indium gallium aluminum phosphide (InGaAl2P4) (space group P3m1) by LDA -> elastic constant C33 175.1 GPa, elastic constant C44 34.48 GPa
PbFCl-type lanthanum oxyiodide (space group P4/nmm) by PBEsol (remark: doubtful: it relaxed to a cell whose proportions differ from the given one's by over 8%) -> elastic constant C33 16.90 GPa, elastic constant C44 11.17 GPa, Poisson's ratio (Hill average) 0.201
wurtzite lithium bromide by PBEsol -> elastic constant C33 29.09 GPa, elastic constant C44 6.13 GPa, Poisson's ratio (Hill average) 0.367, longitudinal speed of sound in a polycrystal 3.134 km/s, transverse speed of sound in a polycrystal 1.435 km/s, elastic Debye temperature 165.8 K [observed: LiBr (Fm-3m): longitudinal speed of sound = 3.62 km/s (298 K), Debye temperature = 245 K; LiBr (rock salt, Fm-3m): Poisson's ratio = 0.253 (295 K, Hill average of single-crystal elastic constants, ultrasonic pulse), transverse speed of sound = 2.059 km/s (300 K, Hill average of single-crystal elastic constants, ultrasonic pulse)]
ordered In0.5Al0.5P (space group P3m1) by PBEsol+D3(BJ) -> elastic constant C33 158.0 GPa, elastic constant C44 29.54 GPa, Poisson's ratio (Hill average) 0.298, Vickers hardness (empirical estimate) 5.529 GPa, longitudinal speed of sound in a polycrystal 5.825 km/s, transverse speed of sound in a polycrystal 3.126 km/s
beta-GaS (space group P63/mmc) by PBE+D3(BJ) -> elastic constant C33 38.84 GPa, elastic constant C44 9.66 GPa, Poisson's ratio (Hill average) 0.242 [observed: C33 = 38 GPa (Brillouin scattering by Polian et al.), C44 = 13.3 GPa (β, neutron scattering)]
ZrMoS4 (space group P-6m2) by GFN1-xTB (tight binding) (remark: doubtful: it relaxed to a cell whose proportions differ from the given one's by over 8%) -> elastic constant C33 76.65 GPa, elastic constant C44 7.19 GPa
AgGaTe2 (silver gallium telluride) (space group I-42d) by PBE -> elastic constant C33 55.79 GPa, elastic constant C44 21.73 GPa, Poisson's ratio (Hill average) 0.336, longitudinal speed of sound in a polycrystal 3.404 km/s, transverse speed of sound in a polycrystal 1.690 km/s, elastic Debye temperature 177.4 K [observed: longitudinal speed of sound = 2.99 km/s, Debye temperature = 212 K (chalcopyrite)]
SnCuPF (space group P4/mmm) by PBEsol -> elastic constant C33 326.5 GPa, elastic constant C44 19.12 GPa, Poisson's ratio (Hill average) 0.293, longitudinal speed of sound in a polycrystal 4.823 km/s, transverse speed of sound in a polycrystal 2.608 km/s, elastic Debye temperature 337.6 K